Task: estimate the r2SCAN meta-GGA result for ZnYScSSe3 (P1) (at the lattice parameters of ZnScInSSe3).
Answer: calculated band gap 2.21 eV

Q: What does rMGGAC give for GeSi6C (P-42m)?
A: The calculated band gap is 0.00 eV.

Q: What does DFT-LDA give for Ag2HgSiTe4 (Pmn21)?
A: The calculated band gap is 0.00 eV.

Q: What does sX-LDA give for half-Heusler HfIrBi?
A: The calculated band gap is 0.00 eV.

Task: estimate the HSEsol+SOC result for TaSi (Pnma) (-1% strain applied along the [001] axis).
Answer: calculated band gap 0.00 eV

Task: estimate the WC result for SrCoSi6 (P4/mmm).
Answer: calculated band gap 0.00 eV

Task: estimate the WC result for A15 Nb3Rh (-0.75% (001) biaxial strain).
Answer: calculated band gap 0.00 eV
In the lab, unstrained Nb3Rh (A15, Pm-3n) shows a band gap of 0 eV (a metal, no gap).

Task: estimate the HISS result for BaYCuS3 (Cmcm) (+3.38% shear strain between [001] and [010]).
Answer: calculated band gap 2.54 eV

Q: What does HISS+SOC give for CoAuBi3 (P21/m) (-1% (001) biaxial strain)?
A: The calculated band gap is 0.00 eV.

Q: What does DD-RSH-CAM give for B3PAsSb (Cm) (+1.6% strain applied along the [100] axis)?
A: The calculated band gap is 1.18 eV.

Task: estimate the BEEF-vdW result for PtAsS (Pmn21).
Answer: calculated band gap 0.00 eV

Task: estimate the r2SCAN+SOC result for TiMo2SiC2 (P63/mmc).
Answer: calculated band gap 0.00 eV

Task: estimate the r2SCAN+rVV10 result for HfZrTa2N4 (Pmm2).
Answer: calculated band gap 0.00 eV

Task: estimate the r2SCAN meta-GGA result for chalcostibite CuSbS2 (-1.2% (100) biaxial strain).
Answer: calculated band gap 0.96 eV
Experiment gives unstrained CuSbS2 (Pnma) a band gap of 1.4 eV (powder, diffuse reflectance).

Q: What does QSGW give for 1T-HfS2 (P-3m1) (+1% uniaxial strain along [1-100])?
A: The calculated band gap is 2.26 eV.
When unstrained HfS2 (P-3m1) is measured, the band gap is 2.0 eV (indirect).

Task: estimate the DFT (PBEsol) result for Nb (Fddd) (+1.5% (010) biaxial strain, out-of-plane dimension fixed).
Answer: calculated band gap 0.00 eV
As measured, unstrained Nb (Im-3m) has a band gap of 0 eV (a metal, no gap).

Task: estimate the r2SCAN+rVV10 result for Sn2Pb2S2TeSe (Pm).
Answer: calculated band gap 0.82 eV

Task: estimate the HSE06 hybrid DFT result for PtSi4C4Sn (P3m1) (+1% (11-20) biaxial strain).
Answer: calculated band gap 0.00 eV

Q: What does revM11 give for Mg3SSe2 (P3m1)?
A: The calculated band gap is 8.32 eV.

Task: estimate the DFT (PBEsol) result for CuYSn (P63mc).
Answer: calculated band gap 0.00 eV

Q: What does HISS give for CoNi3Mn2 (P2/m) (at the lattice parameters of CoNi3Al2) (remark: doubtful: it relaxed to a cell whose proportions differ from the given one's by over 8%)?
A: The calculated band gap is 0.00 eV.

Task: estimate the optB88-vdW result for LaCu2Ga3 (P6/mmm).
Answer: calculated band gap 0.00 eV

Task: estimate the DD-r2SCANH result for CsIrS2 (P63/mmc).
Answer: calculated band gap 2.16 eV

Task: estimate the HISS result for V4AuAlC2 (P-6m2).
Answer: calculated band gap 0.00 eV

Task: estimate the AM05 result for Ba2CuAgCd2S5 (Cm).
Answer: calculated band gap 0.98 eV

Q: What does HSE06 hybrid DFT give for Sc2GaAlN4 (P4/mmm) (at 3 GPa)?
A: The calculated band gap is 1.62 eV.

Task: estimate the WC result for Sr2InO3Cl (P4/nmm).
Answer: calculated band gap 2.16 eV

Task: estimate the MN15-L result for InGaNSb (R3m).
Answer: calculated band gap 0.00 eV

Q: What does HSE12s give for AlB2-type YB2 (P6/mmm)?
A: The calculated band gap is 0.00 eV.
As measured, it has a band gap of 0 eV (metallic, no gap).

Task: estimate the HSE06 hybrid DFT result for MgGa2SiN4 (I-42m).
Answer: calculated band gap 4.21 eV

Task: estimate the HISS+SOC result for TiMo3Si2C6 (P3m1) (-1.5% uniaxial strain along [0001]).
Answer: calculated band gap 0.00 eV

Task: estimate the DFT (PBEsol) result for Au2InAlS2Se2 (P1).
Answer: calculated band gap 1.29 eV